Calculated properties

Mg2VO3 in P-3m1 was studied in r2SCAN+U+rVV10, where its E_f equals -2.8 eV/atom.

Within DFT-r2SCAN, Cd2ZnS3 in Cmc21 is found to have an E_f of -0.9 eV/atom.

B1 Cl1 N2 Sr2 in #62 was studied in DFT-r2SCAN, where its E_f equals -1.7 eV/atom.

MgFe2Cr3O8 in R3m was studied in r2SCAN+U, where its E_f equals -2.3 eV/atom.

Fe3 Ge2 Si1 in #191 was studied in DFT-r2SCAN, where its E_f equals 0.0 eV/atom.

YCuSi in P63/mmc was studied in DFT-r2SCAN, where its E_f equals -0.7 eV/atom.

As1 Sc3 Te3 in #214 was studied in r2SCAN+rVV10, where its E_f equals -1.5 eV/atom.

Within r2SCAN+U, α-PbO2-type MnF2 is found to have an E_f of -3.0 eV/atom. In the lab, MnF2 (P42/mnm) shows a formation enthalpy of -190 kcal/mol (298 K).

orthorhombic SiP was studied in r2SCAN+rVV10, where its E_f equals -0.2 eV/atom. When SiP (Cmc21) is measured, the formation enthalpy is -15 kcal/mol.

Within r2SCAN+rVV10, ordered ZnSnSb0.5P1.5 in #5 is found to have an E_f of -0.2 eV/atom.

Within DFT-r2SCAN, rock-salt SnTe in Fm-3m is found to have an E_f of -0.3 eV/atom. Experiment gives it a formation enthalpy of -61.9 kJ/mol (298.15 K).

Si1 Te1 Zr1 in #129 was studied in r2SCAN+rVV10, where its E_f equals -0.9 eV/atom.

ordered MgSn0.5Si0.5As2 in #82 was studied in r2SCAN+rVV10, where its E_f equals -0.4 eV/atom.

AcNiGa3 in I4mm was studied in DFT-r2SCAN, where its E_f equals -0.6 eV/atom.

O9 Sr2 V3 in #9 was studied in r2SCAN+U, where its E_f equals -2.8 eV/atom.

As2 Cs1 Ru2 in #139 was studied in DFT-r2SCAN, where its E_f equals -0.5 eV/atom.

Within DFT-r2SCAN, C3 Mg2 Ti5 in #166 is found to have an E_f of -0.6 eV/atom.

Within DFT-r2SCAN, cubic Laves phase YIr2 is found to have an E_f of -0.9 eV/atom. In experiments on it, the formation enthalpy is -178.2 kJ/mol (powder, direct synthesis calorimetry at 1473 K).

N1 Sn1 Ti3 in #63 was studied in DFT-r2SCAN, where its E_f equals -1.1 eV/atom.

Within DFT-r2SCAN, Mg1 O5 Zr2 in #15 is found to have an E_f of -3.5 eV/atom.

Li5 Se8 Zr3 in #166 was studied in r2SCAN+rVV10, where its E_f equals -1.5 eV/atom.

Within DFT-r2SCAN, As1 Cr1 Zr1 in #189 is found to have an E_f of -0.7 eV/atom.

CrB-type ThPt was studied in DFT-PBEsol, where its E_f equals -1.1 eV/atom.

O1 V8 in #139 was studied in DFT-r2SCAN, where its E_f equals -0.5 eV/atom.

Within r2SCAN+rVV10, Cd1 In2 Sc1 in #123 is found to have an E_f of -0.4 eV/atom.

Within DFT-r2SCAN, Ba2HCl2F in P4/nmm is found to have an E_f of -2.7 eV/atom.

Ge3 N2 Th4 in #12 was studied in DFT-r2SCAN, where its E_f equals -1.2 eV/atom.

Sr5Mn5O13 in P4/m was studied in DFT-r2SCAN, where its E_f equals -2.6 eV/atom.

Within DFT-r2SCAN, orthorhombic perovskite GdGaO3 is found to have an E_f of -2.9 eV/atom.

dimorphite (As4S3) was studied in r2SCAN+rVV10, where its E_f equals -0.1 eV/atom.

Ge1 Ho1 Ni1 in #62 was studied in DFT-r2SCAN, where its E_f equals -0.9 eV/atom.

Within r2SCAN+rVV10, chalcopyrite ZnSiAs2 is found to have an E_f of -0.3 eV/atom. Experimentally, it has a formation enthalpy of -92.9 kJ/mol, or -0.241 eV/atom.